Simulation summary

Task: estimate the GW (G0W0 from r2SCAN) result for Al4C2SSe [I-4] (under +5.4% shear between [100] and [001]).
Answer: computed smallest direct gap 2.292 eV

Q: What does vdW-DF3-opt1 give for Y2Se3 [P21/m] (remark: doubtful: it includes the strain energy of another functional's geometry)?
A: The formation energy is -1.91 eV/atom.

Task: estimate the mBEEF result for Al3BP3As [Pmm2].
Answer: mean electron effective mass 0.33 m_e

Task: estimate the r2SCAN result for Ga2Al5P4Bi3 [R3m].
Answer: density of states within about 0.4 eV of the Fermi level 0.082 states/eV per atom

Task: estimate the HSE06 result for Hg4Cd2Se3S3 [P1].
Answer: computed band gap 0.72 eV

Q: What does PBEsol give for Ga3Ag2Ba [P6/mmm]?
A: The resistivity times mean free path, ρλ (along c) is 12.94 10⁻¹⁶ Ω m², the Poisson's ratio (Hill average) is 0.290, the longitudinal speed of sound in a polycrystal is 3.813 km/s, the transverse speed of sound in a polycrystal is 2.074 km/s and the elastic Debye temperature is 250.6 K.

Task: estimate the EAM (force field) result for AlCu [P6/mmm] (+1.2% uniaxial strain along [1-100]).
Answer: lowest optical phonon at the zone centre (negative if imaginary) 92.44 cm⁻¹

Task: estimate the LDA result for SnGe5 [Imm2] (biaxially strained by +3% in the (010) plane).
Answer: volume 24.7 Å³/atom

Task: estimate the PBEsol result for BiZrLa [P4/nmm].
Answer: elastic constant C33 125.8 GPa, elastic constant C44 25.12 GPa, Poisson's ratio (Hill average) 0.335, longitudinal speed of sound in a polycrystal 3.588 km/s, transverse speed of sound in a polycrystal 1.788 km/s and elastic Debye temperature 195.9 K

Task: estimate the r2SCAN result for Na2TlBiIBr5 [P1].
Answer: density 4.620 g/cm³, mean distance to the nearest neighbour 2.945 Å, lattice constant a 7.556 Å, lattice constant b 7.622 Å, lattice constant c 8.211 Å and mean distance from I to its 4 nearest neighbours 3.222 Å

Task: estimate the r2SCAN result for ScCaP [P4/nmm].
Answer: volume 21.9 Å³/atom

Task: estimate the r2SCAN result for Hg2CdMgS4 [I-42m].
Answer: mean electron effective mass 0.14 m_e

Q: What does HSE06 give for HfIrCu [Cmcm] (-0.8% biaxial strain in the (010) plane)?
A: The volume is 16.1 Å³/atom.

Task: estimate the HSE06 result for YCaLiF6 [P3].
Answer: volume 11.6 Å³/atom

Task: estimate the rVV10 result for CoBiS4 [C2/m].
Answer: lowest optical phonon at the zone centre (negative if imaginary) 85.07 cm⁻¹

Task: estimate the r2SCAN result for Sn2LiI5 [C2] (+2% uniaxial strain parallel to [100]).
Answer: computed band gap 1.45 eV

Task: estimate the LDA result for ScLaTe [P4/nmm].
Answer: volume 26.3 Å³/atom

Q: What does mBJ give for AlGaB2N4 [Amm2] (biaxially strained by +0.8% in the (001) plane)?
A: The computed smallest direct gap is 4.393 eV.

Task: estimate the r2SCAN+D3(BJ) result for BiAlSr2O6 [I4/m].
Answer: computed smallest direct gap 1.482 eV

Q: What does HSE06 give for C54 TiSi2?
A: The volume is 13.9 Å³/atom.
Experimentally, TiSi2 (Fddd) has a volume of 14.14 Å³/atom (diffraction).

Q: What does HSE06+D3(BJ) give for MoWS3Se [P3m1] (at 4 GPa)?
A: The computed band gap is 1.06 eV.

Task: estimate the PBEsol result for ScYO4 [Cm].
Answer: formation energy -3.00 eV/atom

Q: What does r2SCAN give for GaInBa6O10 [I-42m] (biaxially strained by -1.5% in the (001) plane)?
A: The lowest optical phonon at the zone centre (negative if imaginary) is 17.37 cm⁻¹.

Task: estimate the HSE06 result for ScInAl2N4 [P-4m2].
Answer: computed band gap 3.08 eV